{"formula": "Co2FeSi", "sg": "Fm-3m", "case": "+2.25% biaxial strain in the (001) plane", "xc": "DFT (PBEsol)", "density of states within about 0.2 eV of the Fermi level [states/eV per atom]": 1.160, "mean Fermi velocity [10⁵ m/s]": 2.192, "spin polarisation near the Fermi level [%]": -67.01, "largest spin moment on one atom [μB]": 2.728, "energy relative to the unstrained cell [meV/atom]": 8.413, "mean in-plane stress, positive in tension [GPa]": 5.291, "experiment": "unstrained Co2FeSi (L2_1 full Heusler, Fm-3m): ordered moment 2.6 μB (for Fe, 300 K, XMCD at L2)"}
{"formula": "HfRuPdGa", "sg": "I-4m2", "xc": "hybrid DFT (HSE06)", "density of states within about 0.2 eV of the Fermi level [states/eV per atom]": 0.208, "mean Fermi velocity [10⁵ m/s]": 8.512, "shear modulus (Hill average) [GPa]": 77.80, "Young's modulus (Hill average) [GPa]": 205.8, "elastic constant C11 [GPa]": 257.7, "elastic constant C12 [GPa]": 158.0}
{"formula": "monoclinic ordered Mo0.25W0.75", "sg": "P2/m", "xc": "rMS-RPBEl", "density of states within about 0.2 eV of the Fermi level [states/eV per atom]": 0.469, "mean Fermi velocity [10⁵ m/s]": 7.578}
{"formula": "tetragonal La2NiAg", "sg": "P4/mmm", "xc": "WC", "density of states within about 0.2 eV of the Fermi level [states/eV per atom]": 1.120, "mean Fermi velocity [10⁵ m/s]": 3.560}
{"formula": "NbRu", "sg": "Cmcm", "xc": "DFT (r2SCAN)", "density of states within about 0.2 eV of the Fermi level [states/eV per atom]": 0.695, "mean Fermi velocity [10⁵ m/s]": 4.275, "Drude plasma energy (mean over directions) [eV]": 5.123, "resistivity times mean free path, ρλ (mean over directions) [10⁻¹⁶ Ω m²]": 9.566}
{"formula": "cubic Ca4Au", "sg": "Pm-3m", "xc": "HISS", "density of states within about 0.2 eV of the Fermi level [states/eV per atom]": 0.873}
{"formula": "tetragonal TaZn", "sg": "P4/mmm", "xc": "optB88-vdW", "density of states within about 0.2 eV of the Fermi level [states/eV per atom]": 0.421, "mean Fermi velocity [10⁵ m/s]": 6.437, "Drude plasma energy (mean over directions) [eV]": 5.728, "Drude plasma energy (in the basal plane) [eV]": 6.532, "resistivity times mean free path, ρλ (mean over directions) [10⁻¹⁶ Ω m²]": 10.63, "resistivity times mean free path, ρλ (in the basal plane) [10⁻¹⁶ Ω m²]": 8.390}
{"formula": "rhombohedral W4Rh", "sg": "R-3m", "case": "using the Nb4Rh cell parameters", "xc": "DFT (r2SCAN)", "density of states within about 0.2 eV of the Fermi level [states/eV per atom]": 1.198, "Drude plasma energy (mean over directions) [eV]": 4.780, "Drude plasma energy (in the basal plane) [eV]": 4.540, "resistivity times mean free path, ρλ (mean over directions) [10⁻¹⁶ Ω m²]": 8.483, "resistivity times mean free path, ρλ (in the basal plane) [10⁻¹⁶ Ω m²]": 9.055, "resistivity times mean free path, ρλ (along c) [10⁻¹⁶ Ω m²]": 7.533}